When rhombohedral CdInAsTe (space group R3m) is calculated with r²SCAN+rVV10, the calculated band gap is 0.0 eV. We ran r²SCAN+rVV10 on trigonal Pt3Te5Se (space group P31m) and found that its net moment is 0.0 μB per atom. When CoIr2Zn (space group P-6m2) is calculated with r2SCAN meta-GGA, the energy of formation is -0.1 eV per atom. When the (110) surface of tetragonal CdIn2GeN4 (space group I-42m) is calculated with r2SCAN meta-GGA, the surface energy is 1.6 J/m². We ran r²SCAN+D4 on the (001) surface of monoclinic TbGeSe3 (space group P2_1/c) and found that its surface energy is 0.4 J/m². When orthorhombic intermetallic Ir2Ga (space group Pnma) is calculated with r2SCAN meta-GGA, the net moment is 0.0 μB per atom. We ran r²SCAN+rVV10 on tetragonal intermetallic LiPt2Al (space group I4/mmm) and found that its shear modulus is 85 GPa and its Young's modulus is 219 GPa. We ran HSE06 hybrid DFT on rhombohedral sodium actinium cadmium oxide NaAc3CdO6 (space group R3m) and found that its calculated band gap is 2.7 eV. When rocksalt CaO (space group Fm-3m) is calculated with derived from r²SCAN+rVV10, and from the RPA on the lowest face (on RPBE's orbitals, with r²SCAN+rVV10's relaxation), the Griffith toughness by the RPA is 0.59 MPa √m. When triclinic BiSeO4 (space group P-1) is calculated with HSE06+D3, the volume is 15 Å³ per atom. We ran r2SCAN meta-GGA on triclinic Li8Sr3Ca3Si4N12 (space group P1) and found that its bulk modulus is 78 GPa. When D03 Fe3Ge is calculated with r2SCAN meta-GGA, the largest atomic moment is 2.71 μB, the magnetisation is 1.76 T, the size of the spin polarisation at Fermi level is 46 % and the lead of parallel spins over the best other order is 96 meV per magnetic atom. When it is measured, the saturation moment per atom is 1.323 μB (saturation magnetisation). When Fe3Ge (Pm-3m) is measured, the ordered moment is 2.2 μB (for Fe, by magnetisation measurements).